{"compound": "AsBiFe2K", "space_group": "I4mm", "system": "+1.5% equibiaxial strain in (100)", "method": "MACE-MPA-0 (machine-learned potential)", "volume [Å³ per atom]": 22.7}
{"compound": "S3Se5Sn3Ti", "space_group": "P3m1", "system": "+0.5% equibiaxial strain in (0001)", "method": "DFT (r2SCAN)", "hole mass (harmonic mean over directions) [m_e]": 0.853}
{"compound": "Bi2Te", "space_group": "P-3m1", "method": "SevenNet-l3i5 (machine-learned potential)", "volume [Å³ per atom]": 35.9}
{"compound": "BaCaIN", "space_group": "Pmm2", "system": "at 1 GPa", "method": "DFT-PBEsol", "density of states within about 0.2 eV of the Fermi level [states/eV per atom]": 0.108}
{"compound": "AlO4Ta", "space_group": "C2/m", "system": "-3% equibiaxial strain in (001)", "method": "DFT-PBEsol", "longest distance from Ta to its first shell of neighbours [Å]": 2.311, "strain normal to the (001) plane [%]": 1.927}
{"compound": "cotunnite HfO2", "space_group": "Pnma", "system": "at 4.5 GPa", "method": "DFT-PBEsol", "computed smallest direct gap [eV]": 3.254, "expt.": "HfO2 (phase not stated) at ambient pressure: smallest direct gap 5.9 eV"}
{"compound": "AgEu6In", "space_group": "P-6m2", "method": "DFT (r2SCAN)", "net moment [μB per atom]": 5.76}
{"compound": "Al2GaN4Sc", "space_group": "P-42m", "system": "+0.8% equibiaxial strain in (001)", "method": "PET-MAD-S 1.6 (machine-learned potential)", "energy relative to the unstrained cell [meV/atom]": 1.022, "mean in-plane stress, positive in tension [GPa]": 1.738}
{"compound": "Ba2O6SnZr", "space_group": "Fm-3m", "system": "using the Ba2TiSnO6 cell parameters", "method": "DFT-PBEsol", "mean distance to the nearest neighbour [Å]": 2.186, "mean distance from the Zr site to its 6 nearest neighbours [Å]": 2.032}
{"compound": "3C-SiC", "space_group": "F-43m", "system": "at 5 GPa", "method": "GFN1-xTB (tight binding)", "volume [Å³ per atom]": 11.0, "expt.": "SiC (F-43m) at ambient pressure: volume 10.35 Å³/atom (diffraction)"}
{"compound": "BaBi2Ca2", "space_group": "P-3m1", "method": "DFT-PBEsol", "computed band gap [eV]": 1.02}
{"compound": "CuPt-ordered GaInSb2", "method": "MACE-MPA-0 (machine-learned potential)", "volume [Å³ per atom]": 33.0}
{"compound": "CdCuTe3Zn", "space_group": "Imm2", "system": "+0.5% uniaxial strain parallel to [010]", "method": "DFT-PBEsol", "computed band gap [eV]": 0.00}
{"compound": "Hf2N5Ti2V", "space_group": "I4/mmm", "method": "MACE-MPA-0 (machine-learned potential)", "bulk modulus [GPa]": 245}
{"compound": "CdMgO4Zn2", "space_group": "Pm", "system": "under biaxial strain of +3% in the (100) plane, other dimensions fixed", "method": "DFT-PBE", "remark": "doubtful", "hole mass (harmonic mean over directions) [m_e]": 0.450}
{"compound": "LaNaO6Ti2", "space_group": "Amm2", "method": "MACE-MPA-0 (machine-learned potential)", "volume [Å³ per atom]": 12.0}